How well do first-principles methods describe stannite Cu2CdGeSe4?

Lattice constant a. In the lab it is 5.747 Å (powder X-ray diffraction), 5.748 Å (α, stannite type) and 5.75 Å. Calculations give 5.739 Å with DFT-PBEsol, 5.794 Å with DFT-HSE06 and 5.777 Å with DFT-r2SCAN.